First-principles data

| crystal | symmetry | experimental value | theory | result |
|---|---|---|---|---|
| cubic PuP₂H₈Cl₆ | Fm-3m | - | HSE06 | computed direct band gap 3.22 eV |
| trigonal RbKRhF₆ | P3m1 | - | HSE06 | computed direct band gap 2.38 eV |
| AlWO4 | C2/m | - | HSE06 | computed direct band gap 2.38 eV; computed fundamental gap including spin–orbit effects 2.31 eV |
| KNaCdSnS4 | I-4 | - | HSE06 | computed direct band gap 3.00 eV; computed fundamental gap including spin–orbit effects 3.00 eV; computed lowest direct bandgap including spin-orbit interaction 3.00 eV |
| monoclinic SiP | C2/m | SiP (Cmc21): band gap 1.71 eV | HSE06 | computed direct band gap 1.69 eV; computed fundamental gap including spin–orbit effects 1.62 eV |
| Ti2Se9 | P-1 | - | HSE06 | computed direct band gap 1.45 eV; computed fundamental gap including spin–orbit effects 1.39 eV |
| rhombohedral La₆WO₁₂ | R-3 | - | GW (G₀W₀@r²SCAN) | computed direct band gap 5.06 eV; quasiparticle weight at the valence band maximum 0.76; Z(CBM) 0.78; computed fundamental gap including spin–orbit effects 4.95 eV; computed lowest direct bandgap including spin-orbit interaction 4.95 eV |
| monoclinic C₄H₁₄Cl₂N₂OV | C2/c | - | HSE06 | computed direct band gap 4.36 eV |
| Sr2SnTe2S2 | P21/m | - | r²SCAN+rVV10 | computed direct band gap 0.82 eV; computed fundamental gap including spin–orbit effects 0.50 eV |
| GeSbS | Pnna | - | HSE06 | computed direct band gap 2.11 eV; computed fundamental gap including spin–orbit effects 2.01 eV; computed lowest direct bandgap including spin-orbit interaction 2.05 eV |
| orthorhombic TlTiO(PO₄) | Pnna | - | HSE06 | computed direct band gap 3.58 eV; computed fundamental gap including spin–orbit effects 3.56 eV; computed lowest direct bandgap including spin-orbit interaction 3.56 eV |
| Cu3(PO4)2 | P-1 | - | r2SCAN | computed direct band gap 1.28 eV |
| tetragonal Hf₂Fe₂Ir₂GaAl | P-4m2 | - | r2SCAN | computed direct band gap 0.32 eV; computed fundamental gap including spin–orbit effects 0.27 eV |
| triclinic Na₄Ni₅O₁₀ | P-1 | - | HSE06 | computed direct band gap 2.04 eV |
| Re3Se4Br | P21/c | - | HSE06 | computed direct band gap 2.26 eV; computed fundamental gap including spin–orbit effects 1.97 eV; computed lowest direct bandgap including spin-orbit interaction 2.06 eV |
| orthorhombic K₃AuH₄ | Pmmn | - | HSE06 | computed direct band gap 3.14 eV; computed fundamental gap including spin–orbit effects 2.97 eV; computed lowest direct bandgap including spin-orbit interaction 3.10 eV |